First-principles data

- SrB6 [Pm-3m], (311) surface, 6.3 Å film: PBEsol+D3 theoretical band gap 0.00 eV; vs experimental value: bulk SrB6 (cubic hexaboride, Pm-3m): band gap 1.15 eV (single crystal, ARPES)
- alpha-cristobalite SiO2 [P43212]: PBEsol theoretical largest gap near E_F 5.552 eV, theoretical energy separation between the highest filled and lowest empty states 5.552 eV; vs experimental value: SiO2 (amorphous, fused silica): band gap 9.0 eV (298 K)
- beta-Si3N4(0001) surface [P6_3/m, no. 176], thickness t = 5.8 Å: HSE06@PBE electron affinity 3.35 eV; vs experimental value: Si3N4 (amorphous): electron affinity 2.1 eV
- rhombohedral Hf4C3N [R-3m, no. 166]: PBE electronic DOS in a window of about ±0.2 eV centered on the Fermi energy 0.151 states/eV per atom
- tetragonal CdMgZn2Se4 (cadmium magnesium zinc selenide) [P-42m, no. 111], neutral Zn vacancy defect (Vac(Zn)), 32-atom host supercell: PBE (remark: doubtful: the moment doesn't fit the electron count, so bands are partly filled on this k-mesh) net spin magnetic moment per cell 0.886 μ_B, maximum atom-resolved spin moment 0.094 μ_B
- trigonal LaYO3 (lanthanum yttrium oxide) [P3m1, no. 156], neutral Y vacancy defect (Vac(Y)), 30-atom host supercell: PW91 net spin magnetic moment per cell 3 μ_B, maximum atom-resolved spin moment 0.554 μ_B
- orthorhombic TiTaO4 (titanium tantalum oxide) [Cmmm, no. 65], (010) surface plane, thickness t = 10.1 Å: r2SCAN+rVV10 (remark: doubtful: it includes the strain energy of another functional's geometry) surface energy per unit area 0.88 J/m2
- CsRbO6Cl2 [R3m]: LAK harmonic mean of the directional hole effective masses 4.307 mₑ